{"compound": "magnesium aluminum hafnium oxide (MgAl2HfO6)", "space_group": "P4/mmm", "method": "HSE06@PBE", "computed smallest direct gap [eV]": 4.704}
{"compound": "Ga2Al2SbAs3", "space_group": "Fmm2", "method": "DFT-PBEsol", "computed smallest direct gap [eV]": 0.653}
{"compound": "ordered Cd0.8Hg0.2Te", "space_group": "R3m", "system": "ε_biax = +1.6% in the (0001) plane, all other strains zero", "method": "revPBE", "computed smallest direct gap [eV]": 0.185, "experiment": "unstrained Cd0.8Hg0.2Te (alloy, F-43m): band gap = 1.05 eV (300 K, optical transmission)"}
{"compound": "H2TaNbO6", "space_group": "R-3", "method": "DFT-PBEsol", "computed smallest direct gap [eV]": 2.659}
{"compound": "YAgSeTe", "space_group": "R3m", "system": "lattice parameters set to LaAgSeTe values", "method": "PBE+D3(BJ)", "computed smallest direct gap [eV]": 1.455}
{"compound": "P", "system": "2D sheet", "method": "PBEsol+D3(BJ)", "computed smallest direct gap [eV]": 0.513}
{"compound": "antifluorite Li2O", "method": "HSE06@PBE", "computed smallest direct gap [eV]": 7.206}
{"compound": "rhombohedral AlF3", "system": "under 2 GPa pressure", "method": "DFT-PBEsol", "computed smallest direct gap [eV]": 7.729, "experiment": "AlF3 (R-3c) at ambient pressure: band gap = 11.0 eV (approximate value)"}